{"compound": "ScGaF6", "space_group": "R-3", "method": "DFT-r2SCAN", "net spin moment [μ_B/atom]": 0.00}
{"compound": "Bi2O2S", "space_group": "I4/mmm", "method": "DFT (LDA)", "calculated energy band gap [eV]": 0.78}
{"compound": "cesium magnesium fluoride (Cs2MgF4)", "space_group": "#139", "method": "DFT-HSE06", "calculated direct gap Eg^dir [eV]": 8.76}
{"compound": "stannite-type Cu2ZnGeS4", "method": "DFT-HSE06", "calculated direct gap Eg^dir [eV]": 1.64, "expt.": "band gap 2.25 eV (stannite, 300 K, direct)"}
{"compound": "TaVH2Se4", "space_group": "#6", "method": "r2SCAN+rVV10", "V/N [Å^3/atom]": 16.1}
{"compound": "ArCr2CF2", "space_group": "#164", "method": "r2SCAN+rVV10", "density ρ [g/cm3]": 4.04, "energy above the lowest-energy combination of other phases [meV/atom]": 87, "cohesion energy [eV/atom]": 4.17}
{"compound": "intermetallic BaHgPb", "space_group": "#194", "method": "DFT-r2SCAN", "density ρ [g/cm3]": 8.47, "cohesion energy [eV/atom]": 2.41, "N(EF) [per eV per atom]": 0.069}
{"compound": "BaBiO2Cl", "space_group": "#63", "method": "DFT-HSE06", "calculated direct gap Eg^dir [eV]": 4.36, "calculated Eg (with SOC) [eV]": 4.06, "density ρ [g/cm3]": 6.18, "energy above the lowest-energy combination of other phases [meV/atom]": -51, "expt.": "band gap 3.71 eV (powder, UV-vis diffuse reflectance)"}
{"compound": "lutetium manganese iron oxide (Lu2MnFeO6)", "space_group": "#14", "method": "r2SCAN+U", "remark": "the magnetic order is undecided", "net spin moment [μ_B/atom]": 0.40}
{"compound": "LiInSi2O6", "space_group": "#9", "method": "DFT-r2SCAN", "density ρ [g/cm3]": 2.33, "energy above the lowest-energy combination of other phases [meV/atom]": 125, "cohesion energy [eV/atom]": 5.57}
{"compound": "potassium iron chromium oxide (KFeCr2O8)", "space_group": "#12", "method": "DFT-r2SCAN", "density ρ [g/cm3]": 3.01, "energy above the lowest-energy combination of other phases [meV/atom]": -38, "cohesion energy [eV/atom]": 4.82}
{"compound": "SrCa4O5", "space_group": "Immm", "method": "DFT-HSE06", "calculated energy band gap [eV]": 5.14}
{"compound": "RbCuS", "space_group": "P63/mmc", "method": "DFT-PBE", "net spin moment [μ_B/atom]": 0.00}
{"compound": "rubidium silver sulfide (RbAgS)", "space_group": "#63", "method": "DFT-r2SCAN", "formation energy from the elements [eV/atom]": -0.80}
{"compound": "BeVO2(AsO4)", "space_group": "#1", "method": "DFT-r2SCAN", "V/N [Å^3/atom]": 13.1}
{"compound": "VZn3", "space_group": "Pm-3m", "system": "(110) surface", "method": "DFT-r2SCAN", "electron work function [eV]": 4.22}
{"compound": "GdAs", "space_group": "Fm-3m", "method": "r2SCAN+rVV10", "modulus of elasticity in shear [GPa]": 55.9, "Young's modulus (Y) [GPa]": 136}
{"compound": "erbium molybdenum boride (ErMoB4)", "space_group": "#65", "method": "DFT-PBE", "density ρ [g/cm3]": 8.11, "N(EF) [per eV per atom]": 0.06}
{"compound": "cristobalite-type AlPO4", "space_group": "#82", "method": "DFT-PBE", "net spin moment [μ_B/atom]": 0.00}
{"compound": "potassium technetium chloride (KTcCl6)", "space_group": "#82", "method": "r2SCAN+rVV10", "largest atomic magnetic moment [μB]": 1.47, "magnetic polarization J [T]": 0.11, "E(lowest non-FM order) − E(FM) [meV per magnetic atom]": 6}
{"compound": "lithium mercury oxide (Li2HgO2)", "space_group": "#38", "method": "DFT-r2SCAN", "calculated energy band gap [eV]": 2.54}
{"compound": "lithium manganese titanium bromide (LiMnTiBr6)", "space_group": "#149", "method": "r2SCAN+U+rVV10", "density ρ [g/cm3]": 4.15, "energy above the lowest-energy combination of other phases [meV/atom]": -3}
{"compound": "uranium platinum arsenide (UPtAs)", "space_group": "#194", "system": "pH: 7", "method": "a Pourbaix diagram (r2SCAN, with tabulated energies of ions and oxides)", "ΔG_pbx (pH 7, 0 V) [eV/atom]": 1.22, "dissolved plus gaseous atom fraction on an O- and H-free basis (pH = 7, E = 0 V) [%]": 0.0, "volume of oxygen-bearing solid decomposition products relative to the original volume at 0 V and pH 7": 0.6}
{"compound": "intermetallic Y2IrHg", "space_group": "#225", "method": "DFT-PBE", "net spin moment [μ_B/atom]": 0.00}